compound  space group  system  functional  remark  result  expt.
MoNbW₂  Pm  at 4 GPa  r2SCAN  -  mean density of states in a window of roughly ±0.2 eV centred on E_F 0.388 states/eV per atom; ⟨v_F⟩ 7.915 10⁵ m/s  -
LuYZrTa  Pmm2  -  r2SCAN  -  mean density of states in a window of roughly ±0.2 eV centred on E_F 0.963 states/eV per atom; ⟨v_F⟩ 2.617 10⁵ m/s  -
merenskyite (palladium ditelluride)  -  at 6 GPa  r2SCAN  -  mean density of states in a window of roughly ±0.2 eV centred on E_F 0.439 states/eV per atom; ⟨v_F⟩ 7.346 10⁵ m/s; m.p. 1156 K  PdTe2 (P-3m1) at ambient pressure: melting point 1025 K
L12 LaPd3  Pm-3m  -  PBE  doubtful  mean density of states in a window of roughly ±0.2 eV centred on E_F 0.254 states/eV per atom  -
rock salt titanium(IV) carbide  Fm3̄m  -  RPBE+SOC  -  mean density of states in a window of roughly ±0.2 eV centred on E_F 0.149 states/eV per atom  -
IrPdGe  P4/nmm  -  MS2  -  mean density of states in a window of roughly ±0.2 eV centred on E_F 0.640 states/eV per atom  -
Cu₄Ga₄NiPt  P4mm  -  PBEsol  doubtful: the k-mesh, or the interpolation on it, may be too coarse  mean density of states in a window of roughly ±0.2 eV centred on E_F 0.437 states/eV per atom  -
NbVZn₆  P4/mmm  -  LDA  -  mean density of states in a window of roughly ±0.2 eV centred on E_F 0.440 states/eV per atom  -
WNbS2Se2  P3m1  +1.6% biaxial strain in the (0001) plane  LDA  -  mean density of states in a window of roughly ±0.2 eV centred on E_F 0.474 states/eV per atom  -
GaIn₂S₂Se₂  P3m1  at 4 GPa  rSCAN  -  mean density of states in a window of roughly ±0.2 eV centred on E_F 0.458 states/eV per atom  -
Zr2HfN3  Immm  -  LDA  -  mean density of states in a window of roughly ±0.2 eV centred on E_F 0.318 states/eV per atom  -
BiO₂ (dibismuth tetroxide)  P4₂/mnm  +3.6% uniaxial strain along [001], other dimensions held  PBEsol  -  mean density of states in a window of roughly ±0.2 eV centred on E_F 0.381 states/eV per atom; elastic strain energy 14.09 meV atom⁻¹; uniaxial stress (tension positive) 8.430 GPa  -
ordered NiGe₀.₅Si₀.₅  Pmn2₁  -2.4% uniaxial strain along [100]  PBE  -  mean density of states in a window of roughly ±0.2 eV centred on E_F 0.329 states/eV per atom; elastic strain energy 1.694 meV atom⁻¹; uniaxial stress (tension positive) -1.158 GPa  -
CHf₂MoN₂  P3m1  -  PBE  -  mean density of states in a window of roughly ±0.2 eV centred on E_F 0.373 states/eV per atom  -
FeB-type NiY  Pnma  -1.6% biaxial strain in the (001) plane  rSCAN  -  mean density of states in a window of roughly ±0.2 eV centred on E_F 0.688 states/eV per atom  -
AsBiFeS  P4/nmm  -  PBE  -  mean density of states in a window of roughly ±0.2 eV centred on E_F 0.562 states/eV per atom; spin polarization P close to the Fermi level -46.14 %; maximum local spin moment 2.033 μ_B  -